First-principles data

monoclinic Tl3TeBr (C2/m) ((100)-plane biaxial strain: -3%) was studied in WC, where its mean atomic volume equals 34.4 Å3/atom.
orthorhombic Hf5Mo (Cmmm) was studied in r2SCAN+SOC, where its mean atomic volume equals 21.0 Å3/atom.
Within PET-OMat-S (machine-learned potential), monoclinic NbP2 (C2/m) (uniaxial strain ε = +2.4% along [010]) is found to have a mean atomic volume of 16.5 Å3/atom.
rhombohedral PbAl2HfSe6 (R-3) was studied in MACE-MPA-0+D3(BJ) (machine-learned potential), where its mean atomic volume equals 26.2 Å3/atom.
Within PET-MAD-S 1.6 (machine-learned potential), monoclinic Sc4S4TeSe (C2/m) is found to have a mean atomic volume of 24.1 Å3/atom.
triclinic Y2W2O9 (P-1) was studied in PBEsol, where its mean atomic volume equals 12.1 Å3/atom.
Within PET-OMAD-S+D3(BJ) (machine-learned potential), tetragonal Na2Bi2O2SSe (P4mm) (uniaxial strain ε = +1.5% along [001]) is found to have a mean atomic volume of 18.2 Å3/atom.
Within PBEsol, MgC2 (P42/mnm) (+1% biaxial strain in the (001) plane) is found to have a mean atomic volume of 12.7 Å3/atom.
cubic Li4Cl3Br (Pm-3m) ((001)-plane biaxial strain: +2.4%) was studied in PET-OMat-S (machine-learned potential), where its mean atomic volume equals 18.6 Å3/atom.
Cd4TeSe3 (P-43m) was studied in bond-order (force field), where its mean atomic volume equals 29.1 Å3/atom.
Within r2SCAN, Cd4Bi2O (I4/mmm) is found to have a mean atomic volume of 23.8 Å3/atom.
Within TM, tetragonal CdZnTe2 (I-42d) is found to have a mean atomic volume of 30.9 Å3/atom.
Within r2SCAN+D3(BJ)-ATM+SOC, Ba3V2O8 (R-3m) is found to have a mean atomic volume of 15.7 Å3/atom. Experiment gives it a volume of 15.88 Å³/atom (diffraction).
tetragonal CuNiZn2 (P4/mmm) was studied in r2SCAN+rVV10, where its mean atomic volume equals 11.8 Å3/atom.
In3GaP4 (R-3m) was studied in PET-OMat-S (machine-learned potential), where its mean atomic volume equals 20.1 Å3/atom.
tetragonal YPtAuAg (I-4m2) (uniaxial strain ε = +1% along [001]) was studied in PBEsol, where its mean atomic volume equals 18.2 Å3/atom.